When Ag2CuTaTe4 (space group P-42m) is calculated with PET-OMAD-S (machine-learned potential) (remark: without LO-TO splitting), the highest optical phonon frequency at Γ is 207 cm-1. When In3Al2Sb2As3 (space group R3m) (uniaxially strained by +2% along [1-100]) is calculated with N12 (remark: without LO-TO splitting), the highest optical phonon frequency at Γ is 354 cm-1. When In4P2AsSb (space group P-42m) is calculated with r²SCAN (remark: without LO-TO splitting), the highest optical phonon frequency at Γ is 294 cm-1. When KInW2O8 (space group P-3m1) (on the lattice of RbInW2O8) is calculated with PBEsol (remark: without LO-TO splitting), the highest optical phonon frequency at Γ is 992 cm-1. When Ta4W (space group I4/m) is calculated with EAM (force field) (remark: without LO-TO splitting), the highest optical phonon frequency at Γ is 170 cm-1. In the lab, SrS2 (C2/c) shows a highest zone-centre phonon of 474 cm⁻¹ (nanostructure, Raman). We ran PBEsol on SrS2 (space group I4/mcm) (remark: without LO-TO splitting) and found that its highest optical phonon frequency at Γ is 476 cm-1. When tetradymite (Bi2Te2S) is calculated with LDA (remark: without LO-TO splitting), the highest optical phonon frequency at Γ is 194 cm-1. We ran r²SCAN on MgCd2S3 (space group I-4m2) (uniaxially strained by +0.5% along [001]) (remark: without LO-TO splitting) and found that its highest optical phonon frequency at Γ is 353 cm-1.